Calculated properties

PBEsol predicts that MgGeNAs [P3m1, no. 156] (remark: without LO-TO splitting) has a maximum zone-center phonon frequency (no LO-TO splitting) of 684 cm-1.
PBE gives CsCl-type RuGa (remark: without LO-TO splitting) a maximum zone-center phonon frequency (no LO-TO splitting) of 210 cm-1.
SevenNet-l3i5 (machine-learned potential) predicts that CsCl-type RuAl (+2.4% uniaxial strain along [001], other dimensions held) (remark: without LO-TO splitting) has a maximum zone-center phonon frequency (no LO-TO splitting) of 225 cm-1.
MACE-MPA-0 (machine-learned potential) gives AgCu3Ni2Sn2 [R3m] (remark: without LO-TO splitting) a maximum zone-center phonon frequency (no LO-TO splitting) of 193 cm-1.
CHGNet 0.3.0 (machine-learned potential) gives Ca2GaVO6 [P21/c] (remark: without LO-TO splitting) a maximum zone-center phonon frequency (no LO-TO splitting) of 796 cm-1.
GFN1-xTB (tight binding) predicts that graphite (C) [P6_3/mmc, no. 194] (remark: without LO-TO splitting) has a maximum zone-center phonon frequency (no LO-TO splitting) of 1505 cm-1. Experimentally, it has a highest zone-centre phonon of 1588 cm⁻¹ (hexagonal graphite, infrared spectroscopy).
PBE gives delafossite CuRhO2 (+2.4% biaxial strain in the (0001) plane) (remark: without LO-TO splitting) a maximum zone-center phonon frequency (no LO-TO splitting) of 662 cm-1.
PBEsol gives ordered Ca3Sn0.5Si0.5N [Fm-3m, no. 225] (remark: without LO-TO splitting) a maximum zone-center phonon frequency (no LO-TO splitting) of 395 cm-1.
PBE gives CuO [P4_2/mmc, no. 131] (remark: without LO-TO splitting) a maximum zone-center phonon frequency (no LO-TO splitting) of 517 cm-1. In experiments on CuO (monoclinic tenorite, C2/c), the highest zone-centre phonon is 633.5 cm⁻¹ (powder, in situ Raman).
SevenNet-l3i5 (machine-learned potential) predicts that CdGa2SnO6 [P-6m2, no. 187] (remark: without LO-TO splitting) has a maximum zone-center phonon frequency (no LO-TO splitting) of 634 cm-1.
PBE+D3(BJ) gives beta-GaSe [P63/mmc] (+3.38% shear strain between [1-100] and [0001]) (remark: without LO-TO splitting) a maximum zone-center phonon frequency (no LO-TO splitting) of 304 cm-1. When unstrained GaSe (hexagonal layered (beta), P63/mmc) is measured, the highest zone-centre phonon is 306.4 cm⁻¹ (single crystal, Raman scattering).
PBEsol predicts that NiAl2 [I4/mmm, no. 139] (+1% biaxial strain in the (001) plane, other dimensions held) (remark: without LO-TO splitting) has a maximum zone-center phonon frequency (no LO-TO splitting) of 445 cm-1.
PBE predicts that phenacite-type Ge3N4 (+2% biaxial strain in the (0001) plane) (remark: without LO-TO splitting) has a maximum zone-center phonon frequency (no LO-TO splitting) of 831 cm-1. Measurements on unstrained Ge3N4 (Fd-3m) find a highest zone-centre phonon of 854 cm⁻¹ (polycrystal, Raman).
PET-MAD-S 1.6 (machine-learned potential) predicts that AgAu2In [F-43m, no. 216] (remark: without LO-TO splitting) has a maximum zone-center phonon frequency (no LO-TO splitting) of 122 cm-1.
SevenNet-l3i5 (machine-learned potential) gives δ-WN [P-6m2, no. 187] (remark: without LO-TO splitting) a maximum zone-center phonon frequency (no LO-TO splitting) of 260 cm-1.
r2SCAN predicts that SnO2 [P6_222, no. 180] (remark: without LO-TO splitting) has a maximum zone-center phonon frequency (no LO-TO splitting) of 923 cm-1. As measured, SnO2 (rutile, P42/mnm) has a highest zone-centre phonon of 776 cm⁻¹ (B2g Raman).
PBEsol predicts that YGaN2 [P3m1, no. 156] (+2.4% biaxial strain in the (0001) plane, other dimensions held) (remark: without LO-TO splitting) has a maximum zone-center phonon frequency (no LO-TO splitting) of 597 cm-1.
LDA gives rock-salt InTe (+1% biaxial strain in the (001) plane) (remark: without LO-TO splitting) a maximum zone-center phonon frequency (no LO-TO splitting) of 103 cm-1.
MACE-MPA-0 (machine-learned potential) predicts that Ag2CdTiO4 [P-3m1] (remark: without LO-TO splitting) has a maximum zone-center phonon frequency (no LO-TO splitting) of 550 cm-1.
PBEsol predicts that ordered Cd0.5Zn0.5Se [R3m, no. 160] (+2% biaxial strain in the (0001) plane) (remark: without LO-TO splitting) has a maximum zone-center phonon frequency (no LO-TO splitting) of 208 cm-1.
LDA gives NaO4I [I4_1/a, no. 88] (+1.2% uniaxial strain along [110]) (remark: without LO-TO splitting) a maximum zone-center phonon frequency (no LO-TO splitting) of 824 cm-1. As measured, unstrained NaO4I (I41/a) has a highest zone-centre phonon of 847.3 cm⁻¹ (powder, 293 K, Raman).
PET-OMAD-S (machine-learned potential) gives ZrVSi2 [Pmc2_1, no. 26] (remark: without LO-TO splitting) a maximum zone-center phonon frequency (no LO-TO splitting) of 465 cm-1.
PBEsol gives cubic LuH2 (-3% biaxial strain in the (001) plane) (remark: without LO-TO splitting) a maximum zone-center phonon frequency (no LO-TO splitting) of 1243 cm-1. As measured, unstrained LuH2 (Fm-3m) has a highest zone-centre phonon of 1200 cm⁻¹ (powder, Raman spectroscopy).
SevenNet-l3i5 (machine-learned potential) predicts that Pb2SSe [P-3m1] (remark: without LO-TO splitting) has a maximum zone-center phonon frequency (no LO-TO splitting) of 166 cm-1.
PBEsol predicts that a 2D slab of MgGeI4 (on the lattice of CdGeI4) (remark: without LO-TO splitting) has a maximum zone-center phonon frequency (no LO-TO splitting) of 243 cm-1.
PET-OMat-S+D3(BJ) (machine-learned potential) gives In3Ga2AlAs6 [P3m1] (remark: without LO-TO splitting) a maximum zone-center phonon frequency (no LO-TO splitting) of 353 cm-1.
GFN1-xTB (tight binding) gives ordered InP0.5As0.25Sb0.25 [Cm, no. 8] (remark: without LO-TO splitting) a maximum zone-center phonon frequency (no LO-TO splitting) of 328 cm-1.
PBE gives MgGeSSe [R3m, no. 160] (remark: without LO-TO splitting) a maximum zone-center phonon frequency (no LO-TO splitting) of 249 cm-1.
PET-OMat-S (machine-learned potential) gives ordered Sc0.5In0.125Al0.375N [C2/m, no. 12] (remark: without LO-TO splitting) a maximum zone-center phonon frequency (no LO-TO splitting) of 677 cm-1.
MACE-MPA-0 (machine-learned potential) predicts that AgCu2Ga [P4/mmm, no. 123] (remark: doubtful: it relaxed to a cell whose proportions differ from the given one's by over 8%; without LO-TO splitting) has a maximum zone-center phonon frequency (no LO-TO splitting) of 172 cm-1.
LDA predicts that ferroselite (FeSe2) (+3% uniaxial strain along [001]) (remark: doubtful; without LO-TO splitting) has a maximum zone-center phonon frequency (no LO-TO splitting) of 326 cm-1.
PBE predicts that HfMoN2 [P-6m2, no. 187] (remark: without LO-TO splitting) has a maximum zone-center phonon frequency (no LO-TO splitting) of 520 cm-1.